## Bi3SbO2S4 (Cm), at 1.5 GPa
HSE06 hybrid DFT results
theoretical energy gap: 1.91 eV

## Mn$_{2}$CoInN (P4/mmm)
sX-LDA results
theoretical energy gap: 0.00 eV

## Ba$_{4}$Mg$_{3}$Li (P4/mmm)
DFT (PBEsol) results
elastic constant C$_{33}$: 23.83 GPa
elastic constant C$_{44}$: 15.07 GPa
isotropic Poisson ratio (VRH): 0.248

## rhombohedral aluminum carbide, under +2.25% shear between [0001] and [11-20]
DD-RSH-CAM results
theoretical E$_{g}$ (direct): 3.018 eV

## hR24-tungsten triboride
r2SCAN meta-GGA results
N(E) within ~0.2 eV of E$_{F}$: 0.094 states/eV per atom

## ZrPt$_{2}$Se$_{6}$ (C2/m), -1.2% (001) biaxial strain
PBEsol0 results
theoretical energy gap: 1.67 eV

## La2NiTiO6 (R-3)
DFT (PBEsol) results
remark: not the ground state
formation energy: -2.91 eV/atom

## CaIr$_{2}$Ga$_{2}$ (P4/mbm)
WC results
N(E) within ~0.2 eV of E$_{F}$: 0.285 states/eV per atom

## BaCo2Ga5 (Immm)
r2SCAN meta-GGA results
N(E) within ~0.2 eV of E$_{F}$: 0.520 states/eV per atom

## LaNiAs$_{2}$ (P4/nmm), -1% (001) biaxial strain
optB88-vdW results
theoretical energy gap: 0.00 eV

## Co$_{2}$PtNi$_{3}$ (R-3m)
DFT (PBEsol) results
formation energy: -0.03 eV/atom

## TaGeW$_{2}$Si$_{2}$ (Amm2), 15 GPa
r2SCAN meta-GGA results
N(E) within ~0.2 eV of E$_{F}$: 0.522 states/eV per atom

## Y$_{3}$CuO$_{6}$ (P-1)
N12 results
CBM effective mass: 1.97 m_0

## YBrClI (P-1), +1% uniaxial strain parallel to [010]
r2SCAN+D3(BJ) results
theoretical energy gap: 2.97 eV

## titanium diselenide (P6$_{3}$mc), -2% (0001) biaxial strain
r2SCAN+D3(BJ) results
a-axis length: 3.465 Å
length of lattice vector c: 12.43 Å
ρ: 5.288 g/cm3
mean distance to the closest neighbouring atom: 2.531 Å
shortest bond length from Se to its first coordination sphere: 2.530 Å
largest Se–ligand distance in the first coordination shell: 2.535 Å
expt.: unstrained TiSe2 (hexagonal, P-3m1): density 5.26 g/cm³

## K$_{2}$CoTe$_{2}$ (Ibam), ferromagnetic configuration
r2SCAN meta-GGA results
net spin moment: 0.60 μB per atom

## Sr$_{4}$PdCuZn$_{2}$ (P-62m)
PET-OMat-S (machine-learned potential) results
formation energy: -0.32 eV/atom

## Al2B2P3As (P3m1)
r2SCAN+SOC results
formation energy: -0.23 eV/atom

## Sc$_{2}$MnNi$_{2}$ (Immm)
DFT-LDA results
remark: not the ground state
N(E) within ~0.2 eV of E$_{F}$: 0.983 states/eV per atom
spin polarization near E$_{F}$: -10.48 %
largest local magnetic moment (spin contribution): 3.066 μB

## BaCa$_{3}$S$_{4}$ (Cmmm)
HSEsol results
theoretical energy gap: 3.08 eV

## RbIrAsO$_{6}$ (P312)
SCAN results
theoretical energy gap: 0.00 eV

## orthorhombic PZO, +1% (001) biaxial strain
r2SCAN meta-GGA results
average volume per atom: 14.6 A^3/atom
expt.: unstrained PbZrO3 (Pbam): volume 14.27 Å³/atom (100 K, diffraction)

## Co$_{2}$PdCu$_{2}$ (C2/m)
EAM (force field) results
bulk modulus: 135 GPa

## half-Heusler YNiSb, +0.8% (001) biaxial strain
DFT-LDA results
total energy per atom referenced to zero strain: 1.909 meV atom⁻¹
average in-plane stress (tensile positive): 1.953 GPa